Calculated properties

BaAcGaO4 (space group I4mm) was studied in AM05, where its average electronic part of the relative permittivity equals 4.668 and its n_avg (long-wavelength limit, mean over directions) equals 2.160. AgCu5 (space group P-6m2, No. 187) was studied in PET-OMAD-S (machine-learned potential), where its E_f equals 0.1 eV atom⁻¹. Within r²SCAN, AgAl3IrMo3 (space group P3m1, No. 156) is found to have a density of 8.458 g cm⁻³, an average nearest-neighbor distance of 2.601 Å, a length of lattice vector a of 4.316 Å, a lattice constant c of 8.139 Å and an average nearest-neighbor distance at the 8-coordinate Ag site of 2.708 Å. Within HSE06, LiVCoAl (space group F-43m) (+1.2% biaxial strain in the (001) plane) is found to have a mean atomic volume of 12 Å^3/atom. Within BEEF-vdW, FeMn2Pb (space group P4/mmm, No. 123) is found to have a magnetic moment per atom of 2.1 μB per atom. Within r²SCAN, Fe5Ga2Ni (space group I4/mmm, No. 139) ((100)-plane biaxial strain: -3%, cell clamped out of plane) is found to have a magnetic moment per atom of 1.5 μB per atom. Within PBEsol, AsCuInO4 (space group I-4, No. 82) (remark: without LO-TO splitting) is found to have a highest Γ-point phonon frequency of 711 cm⁻¹. Within rev-vdW-DF2, Ir2SiZn (space group P4/mmm, No. 123) is found to have a calculated band gap of 0.0 eV. PtSiSn2Sr (space group I4mm, No. 107) was studied in LDA, where its DOS near E_F (about ±0.2 eV) equals 0.286 states/eV per atom. Within MACE-MPA-0 (machine-learned potential), Ti3Se (space group Cmcm) is found to have a polycrystalline shear modulus in the Voigt-Reuss-Hill approximation of 51.88 GPa, a Young's modulus (Voigt–Reuss–Hill average) of 138.4 GPa, a ν_H of 0.334, a longitudinal wave velocity of the polycrystalline aggregate of 6.083 km/s, a speed of sound (shear waves, polycrystal) of 3.036 km/s and a Debye temperature (elastic) of 399.0 K. BRu (space group P-6m2, No. 187) was studied in revTPSS, where its DOS near E_F (about ±0.2 eV) equals 0.265 states/eV per atom and its average Fermi velocity equals 6.811 10⁵ m/s. Within r²SCAN, AsAuKRb (space group P21/m, No. 11) (under biaxial strain of -2.25% in the (010) plane) (remark: doubtful) is found to have an average electronic part of the relative permittivity of 6.159 and a n_avg (long-wavelength limit, mean over directions) of 2.482. P2Rh2Sr (space group I4/mmm, No. 139) was studied in PET-OMAD-S (machine-learned potential) (remark: without LO-TO splitting), where its highest Γ-point phonon frequency equals 364 cm⁻¹. Cd4HgSTe4 (space group R3m, No. 160) was studied in Stillinger-Weber (force field) (remark: without LO-TO splitting), where its highest Γ-point phonon frequency equals 331 cm⁻¹. Within HSE06, Cu2GeS3 (space group Imm2, No. 44) (uniaxially strained by -0.75% along [010]) (remark: doubtful) is found to have a calculated band gap of 0.8 eV. Measurements on unstrained Cu2GeS3 (Cc) find a band gap of 1.65 eV (powder, 295 K, quantum-efficiency edge). Br2Cl2Li2Mg (space group Cmmm, No. 65) was studied in PBE0, where its mean atomic volume equals 22 Å^3/atom.